Calculated properties

Within PBE, WC-type molybdenum mononitride (P$\bar{6}$m2) (-3% (10$\bar{1}$0) biaxial strain) is found to have a lowest ω$_{opt}$(Γ) (< 0 if imaginary) of 515.2 cm-1. tetragonal cadmium diiodide (P4$_2$/nmc) was studied in r²SCAN+D3(BJ), where its single-crystal elastic constant C33 equals 14.34 GPa, its single-crystal elastic constant C44 equals 6.89 GPa and its VRH Poisson's ratio equals 0.310. Measurements on CdI2 (CdI2 type, P-3m1) find a Poisson's ratio of 0.305 (298 K, Hill average from single-crystal constants, Brillouin scattering). monoclinic FeB$_2$O$_4$ (C2/c) was studied in PBE+U, where its a-axis lattice constant equals 9.693 Å, its lattice parameter b equals 5.706 Å, its lattice constant c equals 4.480 Å and its cell angle beta (conventional cell) equals 108.9 deg. cotunnite-type strontium dihydride (Pnma) was studied in SevenNet-0 (machine-learned potential), where its cell volume per atom equals 15 A^3/atom. As measured, it has a volume of 14.93 Å³/atom (293 K, diffraction). Within LDA, a two-dimensional crystal of thallium monoiodide is found to have a lowest ω$_{opt}$(Γ) (< 0 if imaginary) of 20.39 cm-1. orthorhombic Cr$_4$CN$_3$ (Cmmm) was studied in PBEsol, where its crystallographic density D$_x$ equals 6.535 g/cm³, its average nearest-neighbour interatomic distance equals 2.006 Å, its a-axis lattice constant equals 5.735 Å, its lattice parameter b equals 8.101 Å, its lattice constant c equals 2.866 Å and its average distance from the Cr site to its 6 nearest neighbors equals 2.027 Å. hexagonal Zr$_2$VC (P6$_3$/mmc) (fixed Zr$_2$AlC cell) was studied in PBEsol, where its average nearest-neighbour interatomic distance equals 2.484 Å and its average distance from the V site to its 12 nearest neighbors equals 3.139 Å. rhombohedral ordered Si$_{0.75}$Ge$_{0.25}$O$_2$ (R$\bar{3}$) was studied in PBEsol, where its cell volume per atom equals 8 A^3/atom. rhombohedral ordered KCl$_{0.5}$Br$_{0.5}$ (R$\bar{3}$m) (-3% (0001) biaxial strain) was studied in PBEsol, where its (0001) out-of-plane strain equals 3.181 %. monoclinic ordered Ga$_{0.75}$Al$_{0.25}$N (Pm) (shear strain of +1.5% between the [010] and [001] directions) was studied in PBEsol, where its theoretical E$_g$^dir equals 2.350 eV. In experiments on Ga0.75Al0.25N (alloy, P63mc), the band gap is 3.95 eV (film, 106 nm, 300 K, spectroscopic ellipsometry). monoclinic MgMnZnN$_3$ (Cc) (+1.2% (100) biaxial strain) was studied in PBE, where its magnetic moment per atom equals 0.3 μB/atom. gamma-titanium monohydride (P4$_2$/mmc) was studied in r2SCAN, where its density of states within about 0.2 eV of the Fermi energy equals 0.449 states/eV per atom. Within LAK, orthorhombic Ti$_2$VWSi$_8$ (C222) (remark: doubtful: it includes the strain energy of another functional's geometry) is found to have an enthalpy of formation of -0.3 eV atom⁻¹. Within MACE-MPA-0 (machine-learned potential), rhombohedral PtCo$_3$Si$_4$ (R3) (remark: without LO-TO splitting) is found to have a top zone-centre optical mode of 377 cm-1. Within PBE+D3(BJ), VW2MoS8 (P3m1) (at 1 GPa) is found to have a cell volume per atom of 17 A^3/atom. Within LDA, pyrite-type magnesium ditelluride (remark: without LO-TO splitting) is found to have a top zone-centre optical mode of 238 cm-1.